A 2D form of W₂S₃Se was studied in GGA-PBE, where its computed band gap equals 1.74 eV.
MgLa2S4 (Fd-3m) was studied in HSE06@PBE, where its computed band gap equals 2.60 eV.
Within GGA-PBE, CdBe4Se5 (I-4m2) is found to have a computed band gap of 2.26 eV.
Within HSE06@PBE, Ga5AlSb6 (P3m1) is found to have a computed band gap of 0.72 eV.
monoclinic Mo₂W₂STe₇ (Pm) (+1% uniaxial strain along [100]) was studied in r2SCAN meta-GGA, where its computed band gap equals 0.71 eV.
Within r2SCAN meta-GGA, orthorhombic Mo₃W (Cmmm) (-3% uniaxial strain along [010]) is found to have a computed band gap of 0.00 eV.
Within HSE06@PBE, ZrSiC2 (P3m1) (P3m1 order with 25% unlike pairs) is found to have a computed band gap of 0.96 eV.
orthorhombic CdMgSSe (Pmm2) (-3% biaxial strain in the (001) plane, other dimensions held) was studied in GW (G0W0@PBE), where its computed band gap equals 2.97 eV.
orthorhombic Ga₃NPAs (Imm2) was studied in r2SCAN meta-GGA, where its computed band gap equals 0.18 eV.
SnGeSi6 (Cm) was studied in r2SCAN0, where its computed band gap equals 1.49 eV.
zinc-blende AlP (F-43m) was studied in GW (G0W0@PBEsol), where its computed band gap equals 2.32 eV. As measured, AlP (F-43m) has a band gap of 2.42 eV (298 K).
Within r2SCAN meta-GGA, hexagonal ReZrS₄ (P-6m2) (on the lattice of MoReS4) is found to have a computed band gap of 0.00 eV.
Within PBE0, cubic SnLi₂Pb (Fm-3m) (+1.5% shear strain between [110] and [001]) is found to have a computed band gap of 0.00 eV.
Ta3CN2 (P-3m1) was studied in GGA-PBE, where its computed band gap equals 0.00 eV.
orthorhombic MoW₂Si₆ (C222) (at 5 GPa) was studied in GGA-PBEsol, where its computed band gap equals 0.00 eV.
Within GGA-PBE, Zn3V2O8 (Cmce) (+2.4% biaxial strain in the (100) plane) is found to have a computed band gap of 2.68 eV. Experiment gives unstrained Zn3V2O8 (Cmce) a band gap of 2.96 eV (powder, UV-vis absorption edge with integrating sphere).
chlorargyrite (silver chloride) (on the lattice of NaCl) was studied in HSE06@PBE, where its computed band gap equals 2.36 eV. In the lab, unstrained AgCl (rock-salt, Fm-3m) shows a band gap of 3.3 eV (indirect).
Within GGA-PBE, wurtzite copper(I) chloride (P6₃mc) is found to have a computed band gap of 0.54 eV. Experimentally, CuCl (γ) has a band gap of 3.4 eV (direct).
tetragonal In₆Sb₅Bi (P-4m2) was studied in GGA-PBEsol, where its computed band gap equals 0.00 eV.
monoclinic SnGe₃Se₄ (Cm) was studied in TPSS (remark: doubtful: the gap is so narrow that the bands may be crossed or inverted), where its computed band gap equals 0.02 eV.
rhombohedral GeSiO₄ (R-3m) was studied in HSE06@PBE, where its computed band gap equals 5.91 eV.
trigonal Sn₂PdAu (P-3m1) (on the lattice of AuInSn2) was studied in GGA-PBEsol, where its computed band gap equals 0.00 eV.
orthorhombic PtIrGe₂ (Pmc2₁) (-1.2% biaxial strain in the (010) plane) was studied in GGA-PBEsol, where its computed band gap equals 0.00 eV.
IrAl2 (P4/mmm) (+0.5% uniaxial strain along [110]) was studied in revTPSS, where its computed band gap equals 0.00 eV.